Calculated properties

Task: estimate the r²SCAN+D3(BJ) result for magnesium indium nitride (Mg6In2N) in P4/mmm.
Answer: density of states within about 0.4 eV of the Fermi level 0.299 states/eV per atom

Task: estimate the AM05 result for a palladium substitutional on silicon in hafnium silicide (Hf3Si2) in P4/mbm (1 in 12).
Answer: density of states within about 0.4 eV of the Fermi level 0.718 states/eV per atom

Q: What does DFT (r2SCAN) give for a gold substitutional on platinum in lanthanum platinum palladium silicide (LaPt2PdSi2) in C2/m (1 in 8)?
A: The lattice constant a is 7.311 Å, the lattice constant b is 4.222 Å, the lattice constant c is 7.099 Å, the mean distance from the doped site to its 7 nearest neighbours is 2.746 Å and the change in volume per atom is 0.926 %.

Q: What does rev-vdW-DF2 give for a sheet of SnTe2 in R-3m (1 layer)?
A: The mean distance to the nearest neighbour is 3.005 Å, the height between the outermost atoms is 9.370 Å and the lattice constant a is 4.224 Å.

In experiments on NiSi (Pnma), the work function is 4.84 eV (approximate value).
Q: What does DFT-PBEsol give for a (101)-oriented nickel monosilicide surface in P4/mmm (10.1 Å film)?
A: The work function is 4.76 eV.

Task: estimate the DFT-PBEsol result for a (11-20)-oriented C1 Sc1 Se1 Y1 surface in R3m (3.6 Å film).
Answer: electron affinity 2.41 eV

Task: estimate the vdW-DF2 result for a neutral nickel monovacancy (site 2 of 2) in CoNi2CuAl4 intermetallic in P4mm (32-atom cell, from the pure elements) (remark: doubtful: it includes the strain energy of another functional's geometry).
Answer: formation energy 0.67 eV

Task: estimate the optPBE-vdW result for a (10-10)-oriented iron diboride surface in P63/mmc (9.6 Å film) (remark: doubtful: it includes the strain energy of another functional's geometry).
Answer: surface energy 2.48 J/m²

Q: What does PBEsol+U give for a gadolinium substitutional on lead in B1 lead telluride (1 in 16) (remark: doubtful)?
A: The net spin moment of the cell is 7 μB and the largest spin moment on one atom is 6.905 μB.

Q: What does hybrid DFT (HSE06) give for a lithium substitutional on zinc in Mg6ZnAl intermetallic in C2/m (1 in 4) (remark: doubtful: it includes the strain energy of another functional's geometry)?
A: The substitution energy is -0.16 eV.

Q: What does r²SCAN+D3(BJ) give for a sheet of LaI3 in Cmcm (2 layers)?
A: The mean distance to the nearest neighbour is 3.249 Å, the height between the outermost atoms is 11.92 Å and the mean spacing of the layers is 7.092 Å.

Q: What does DFT-PBEsol give for the (100) surface of Ta3Mo5 in I4/mmm (9.0 Å film)?
A: The work function is 4.63 eV.

Q: What does DFT (r2SCAN) give for a neutral Al vacancy (4-fold site) in BaZnAl3 in I4mm (45-atom cell, from the pure elements)?
A: The formation energy is 1.41 eV.

Task: estimate the vdW-DF-cx result for a neutral hafnium antisite on the ruthenium site in hafnium ruthenium carbide (HfRu3C) in Pm-3m (40-atom cell, from the pure elements) (remark: doubtful: it includes the strain energy of another functional's geometry).
Answer: formation energy 1.05 eV

Q: What does DFT-PBEsol give for Ti2CoIrRh2 intermetallic in P2/c?
A: The calculated band gap is 0.00 eV.

Task: estimate the DFT (LDA) result for the (001) face of CoPt intermetallic in P4/nmm (21.7 Å film).
Answer: work function 5.66 eV

Q: What does r²SCAN+SOC give for Cu1 Pd12 Pt1 Ta1 V1 in Immm?
A: The density of states within about 0.4 eV of the Fermi level is 0.797 states/eV per atom.

Experimentally, undoped Zn3Ta2O8 (C2/c) has a band gap of 4.5 eV (powder, UV-Vis diffuse reflectance).
Q: What does optB88-vdW give for As substituting for Zn (site 1 of 2) in Zn3Ta2O8 in C2/c (1 in 6)?
A: The calculated widest gap near the Fermi level is 2.246 eV and the calculated gap between filled and empty levels is 0.182 eV.

Q: What does vdW-DF2 give for a neutral nickel antisite on the silver site in Ag2Cu3NiSn2 intermetallic in Pmm2 (32-atom cell, from the pure elements) (remark: doubtful: it includes the strain energy of another functional's geometry)?
A: The formation energy is -1.11 eV.

Q: What does BEEF-vdW give for the (001) face of Ir8Pd intermetallic in I4/mmm (5.7 Å film)?
A: The work function is 5.57 eV.

Task: estimate the DFT (r2SCAN) result for Nb3Ni2 in I4/mmm.
Answer: formation energy -0.09 eV per atom

Q: What does GW (G0W0@r²SCAN) give for the (010) face of scandium niobium cobalt antimonide (ScNbCo2Sb2) in Pmn21 (8.4 Å film) (remark: doubtful: the gap is so narrow that the bands may be crossed or inverted)?
A: The calculated smallest direct gap is 0.125 eV.

Q: What does hybrid DFT (HSE06) give for a chlorine substitutional on boron (site 1 of 2) in tantalum aluminum boride (Ta3AlB8) in P6/mmm (4.17% Cl)?
A: The density of states within about 0.4 eV of the Fermi level is 0.156 states/eV per atom.

Q: What does DFT (r2SCAN) give for At2 Bi3 Li1 O4 in C2?
A: The lattice constant a is 5.639 Å, the lattice constant b is 13.77 Å and the lattice constant c is 5.628 Å.